Task: estimate the PBEsol result for MoSTe (space group F-43m, #216).
Answer: cell volume per atom 21.7 Å^3/atom

Q: What does SevenNet-0 (machine-learned potential) give for Sr2BiTaO6 (space group P4/mmm)?
A: The cell volume per atom is 15.6 Å^3/atom.

Q: What does PBE+D3(BJ) give for MgInSe2I (space group P2/m, #10)?
A: The cell volume per atom is 28.9 Å^3/atom.

Task: estimate the MACE-MPA-0 (machine-learned potential) result for Sr2ZrHfO6 (space group Pmm2).
Answer: cell volume per atom 14.6 Å^3/atom

Q: What does PBE+D3(BJ) give for BiSbTe3 (space group C2/m)?
A: The cell volume per atom is 31.5 Å^3/atom.

Q: What does PBE+U give for Rb2Bi2Mn2O7 (space group P-3m1, #164)?
A: The cell volume per atom is 21.8 Å^3/atom.

Q: What does WC give for Cd3MgZn2O6 (space group P31m, #157)?
A: The cell volume per atom is 13.9 Å^3/atom.

Task: estimate the SevenNet-l3i5 (machine-learned potential) result for La2AsO2 (space group I4/mmm, #139).
Answer: cell volume per atom 21.1 Å^3/atom

Task: estimate the SCAN result for InAl4P5 (space group R3m, #160).
Answer: cell volume per atom 21.4 Å^3/atom

Task: estimate the LDA result for zinc-blende gallium antimonide.
Answer: cell volume per atom 27.6 Å^3/atom

Q: What does PBEsol give for PZO (space group Pnma, #62) (uniaxial strain ∥ [010]: +2%)?
A: The cell volume per atom is 14.0 Å^3/atom.
As measured, unstrained PbZrO3 (Pbam) has a volume of 14.27 Å³/atom (100 K, diffraction).

Q: What does PBEsol give for Zr5HfCN5 (space group P3m1) (+3% uniaxial strain along [1-100])?
A: The cell volume per atom is 12.1 Å^3/atom.